HSE predicts that Si3GeC6 (Cm) has a formation energy of 0.7 eV/atom.
GGA-PBEsol gives rhombohedral BiGeTe2 (R-3m) a computed band gap of 0.0 eV.
SevenNet-l3i5+D3(BJ) (machine-learned potential) predicts that monoclinic CdKRbSe4Zn2 (Cm) has a formation energy of -0.9 eV/atom.
HSE predicts that MAX-phase CGaV2 (+1.2% uniaxial deformation along [11-20]) (remark: without LO-TO splitting) has a highest zone-center phonon of 717 cm-1.
GGA-PBEsol predicts that monoclinic Ge4Se2SnTe3 (Cm) has a bulk modulus of 43 GPa.
HISS gives tetragonal CdN2Si (I-4m2) (keeping the CdCN2 lattice) (remark: doubtful) a computed smallest direct gap of 1.608 eV.
r²SCAN predicts that TaNb4Mo (Cmmm) has a lowest optical phonon at the zone centre (negative if imaginary) of 113.8 cm⁻¹.
HSE gives monoclinic Ca2Cu4S3Se (Cm) a formation energy of -1.1 eV/atom.
SevenNet-l3i5+D3(BJ) (machine-learned potential) predicts that trigonal F6Na2Te (P-31m) has a bulk modulus of 43 GPa.
GGA-PBEsol predicts that orthorhombic CdPbTe2 (Pmc21) (remark: without LO-TO splitting) has a highest zone-center phonon of 152 cm-1.
PBEsol+DMFT gives hexagonal CTa2V (P63/mmc) (keeping the Ta2AlC lattice) a largest lasting moment of a d shell in the paramagnet of 0.987 μB, a largest instantaneous moment of a d shell of 2.139 μB and a mass enhancement of the quasiparticles of 1.651.
DFT-LDA gives Ca2NI (P63/mmc) (+3% biaxial strain in the (10-10) plane) a computed band gap of 2.0 eV.
r2SCAN+D3(BJ) gives Ag2LaYSe4 (P2/m) (on the lattice of Na2LaYSe4) a mean electronic relative permittivity of 7.305 and a long-wavelength refractive index (mean over directions) of 2.703.
r²SCAN predicts that W2GaC (P63/mmc) (at 1.5 GPa) (remark: without LO-TO splitting) has a highest zone-center phonon of 627 cm-1.
In experiments on Si0.5Ge0.5 (diamond-type random alloy, Fd-3m), the highest zone-centre phonon is 490 cm⁻¹ (film, 300 K, Raman scattering). GFN1-xTB (tight binding) gives orthorhombic GeSi (Fmmm) (under an applied pressure of 3 GPa) (remark: without LO-TO splitting) a highest zone-center phonon of 477 cm-1.
GGA-PBEsol predicts that CaPdRhP2 (I-4m2) has a lowest optical phonon at the zone centre (negative if imaginary) of 71.21 cm⁻¹, a resistivity from phonons at 300 K (in the basal plane) of 48.59 μΩ cm, a resistivity from phonons at 300 K (along c) of 13.37 μΩ cm, an electron-phonon coupling constant λ of 0.346 and an electrons' mean free path at 300 K of 8.764 nm.
DFT-LDA predicts that rhombohedral MgO8S2Sr (R-3) has a volume of 11 Å³/atom.
DFT-LDA predicts that scheelite hafnium germanate ((001) biaxial strain, ε_∥ = +2.4%, ε_⊥ = 0) has a computed smallest direct gap of 3.900 eV.
HSE gives Cs3Rb5Te4 (Pm) (remark: doubtful: it includes the strain energy of another functional's geometry) an energy of mixing from Cs2Te and Rb2Te in the Pnma structure of 10.89 meV/atom.
GGA-PBEsol predicts that tetragonal CuTa (P4/nmm) has a lowest optical phonon at the zone centre (negative if imaginary) of 107.3 cm⁻¹.
HSE predicts that Y3Cu2 (Cmmm) has a volume of 25 Å³/atom.
HSE predicts that orthorhombic InLa2 (Cmcm) has a volume of 34 Å³/atom.
PBEsol+DMFT predicts that cubic LiNbOsSi (F-43m) has a largest lasting moment of a d shell in the paramagnet of 0.000 μB and a largest instantaneous moment of a d shell of 1.675 μB.
DFT-LDA predicts that trigonal CaSe3Sr2 (P-3m1) has a computed band gap of 2.0 eV.